First-principles data

crystal, space group, case, experiment, theory, remark, result
YSc2Pb4, Immm, -, -, HSE06, -, theoretical E_gap 0.0 eV
NbRhAl5 intermetallic, "P4/mmm, #123", -, -, SOGGA, -, volume per atom 16 Å³/atom
Zn4MgS3Se2, "I-4m2, #119", -, -, PBEsol, -, volume per atom 21 Å³/atom
barium neodymium oxide BaNd2O4, "Cmcm, #63", -, -, MACE-MPA-0 (machine-learned potential), without LO-TO splitting, highest phonon wavenumber at q = 0 (without LO–TO splitting) 543 cm^-1
CoPtCu5 intermetallic, "R3m, #160", -, -, MACE-MPA-0 (machine-learned potential), -, volume per atom 13 Å³/atom
In2B2Al3As7, "R3m, #160", -2% (0001) biaxial strain, -, r2SCAN, -, total energy per atom referenced to zero strain 8.740 meV per atom; ⟨σ∥⟩ (tension positive) -3.267 GPa
zirconium cobalt tin antimonide Zr8Co4SnSb3, "Cm, #8", -, -, PBEsol, -, volume per atom 19 Å³/atom
iron indium gallium nitride Fe4InGaN2, "P-6m2, #187", -, -, r2SCAN, -, total magnetic moment per atom 0.6 Bohr magnetons per atom
cubic perovskite strontium lithium hydride, -, -, -, HSE06@PBE, -, theoretical E_gap 2.9 eV
LaNiCu2 intermetallic, "R3m, #160", -, -, PET-OMat-S (machine-learned potential), -, bulk modulus B0 78 GPa
Mn3Fe2Co2, Fmmm, +1.6% uniaxial strain along [001], -, r2SCAN, -, largest Co–ligand distance in the first coordination shell 2.952 Å; mean ε_trans -0.385 %
lanthanum copper silicide La2CuSi2, "C2/m, #12", -, -, PBEsol, -, volume per atom 22 Å³/atom
NbFe2 intermetallic, "Fd-3m, #227", ferromagnetically ordered, -, PBEsol, -, total magnetic moment per atom 0.5 Bohr magnetons per atom
Mo3NbSe6Te2, "P3m1, #156", -, -, OFR2, -, density of states N(E) averaged over approximately EF ± 0.4 eV 0.264 states/eV per atom
FeCoAl2, P4/mmm, -, -, SevenNet-l3i5 (machine-learned potential), -, formation energy from the elements -0.5 eV per atom
Al3PAsSb, "P3m1, #156", -, -, PET-OMat-S (machine-learned potential), -, lowest optical phonon frequency at Γ (imaginary shown as negative) 52.43 cm^-1
CoFe intermetallic, "C2/m, #12", -, CoFe (Pm-3m): volume = 11.66 Å³/atom (diffraction), SevenNet-0 (machine-learned potential), -, volume per atom 11 Å³/atom
tin titanium vanadium nitride SnTiVN4, "Cmc21, #36", -, -, r2SCAN, -, formation energy from the elements -0.7 eV per atom
Sc2PdCu intermetallic, "Fm-3m, #225", -, -, optB86b-vdW, -, elastic constant C44 47.49 GPa; Poisson's ratio (Voigt–Reuss–Hill average) 0.336; polycrystalline P-wave velocity 5.062 km s⁻¹; vt (polycrystal) 2.514 km s⁻¹; elastic-constant Debye temperature TD 324.6 K
Al5PtPd2 intermetallic, "I4/mmm, #139", -, -, HSE06, -, formation energy from the elements -0.8 eV per atom
SnHfS3Se, "Cm, #8", -1.6% uniaxial deformation along [010], -, r²SCAN+D3(BJ), -, a 13.69 Å; unit-cell edge length b 3.608 Å; cell parameter along the c axis 6.438 Å; crystal density 5.566 g/cm³; mean NN distance 2.550 Å; minimum first-shell distance around Se 2.671 Å
Pd6SiC2, "P-6, #174", at the lattice parameters of Ti6SiC2, -, r2SCAN, -, mean NN distance 2.256 Å; mean distance d_avg of the 2 nearest atoms from the Pd site 2.243 Å
Sc6BC, "P2/m, #10", "+1.6% (001) biaxial strain, out-of-plane dimension fixed", -, PET-MAD-S 1.6 (machine-learned potential), -, total energy per atom referenced to zero strain 5.147 meV per atom; ⟨σ∥⟩ (tension positive) 2.429 GPa
C6Al2Cl10N2S4, P-1, at 1.5 GPa, -, BEEF-vdW, -, hole eff. mass (directional harmonic avg.) 3.114 m0
Ir2Co3PtAl2 intermetallic, "Pmmm, #47", -, -, PET-OMat-S (machine-learned potential), -, shear modulus (VRH average) 84.29 GPa; Young's modulus (Voigt–Reuss–Hill average) 220.4 GPa; Poisson's ratio (Voigt–Reuss–Hill average) 0.307; polycrystalline P-wave velocity 4.845 km s⁻¹; vt (polycrystal) 2.555 km s⁻¹; elastic-constant Debye temperature TD 361.5 K
vanadium cadmium oxide V4CdO10, "Amm2, #38", +0.75% uniaxial deformation along [001], -, r2SCAN, -, a 11.29 Å; unit-cell edge length b 3.603 Å; cell parameter along the c axis 10.91 Å; crystal density 3.563 g/cm³; mean NN distance 1.758 Å; minimum first-shell distance around Cd 2.206 Å
Ga5N2PAs2, R3m, -, -, r2SCAN, -, volume per atom 17 Å³/atom
TiV2TaSi4, Pmm2, -, -, PET-OMAD-S (machine-learned potential), doubtful: it relaxed to a cell whose proportions differ from the given one's by over 8%, shear modulus (VRH average) 70.67 GPa; Young's modulus (Voigt–Reuss–Hill average) 185.7 GPa; Poisson's ratio (Voigt–Reuss–Hill average) 0.314; polycrystalline P-wave velocity 6.298 km s⁻¹; vt (polycrystal) 3.279 km s⁻¹; elastic-constant Debye temperature TD 453.4 K
Al2Ga4N5P, "Cm, #8", -, -, r2SCAN, doubtful, hole eff. mass (directional harmonic avg.) 0.442 m0
MgPt2Al intermetallic, "P4/mmm, #123", +0.5% uniaxial deformation along [001], -, LDA, -, density of states N(E) averaged over approximately EF ± 0.2 eV 0.293 states/eV per atom; Fermi velocity averaged over the Fermi surface 7.182 10⁵ m/s; total energy per atom referenced to zero strain 0.051 meV per atom; stress along the uniaxial loading direction (positive for tension) 0.636 GPa
strontium digallide, "P6/mmm, #191", +3% uniaxial deformation along [1-100], -, LAK, -, volume per atom 27 Å³/atom
barium lead sulfide Ba2PbS3, "P-3m1, #164", "P-3m1 configuration, 17% heteroatomic pairs", -, PET-OMat-S (machine-learned potential), -, formation energy from the elements -1.6 eV per atom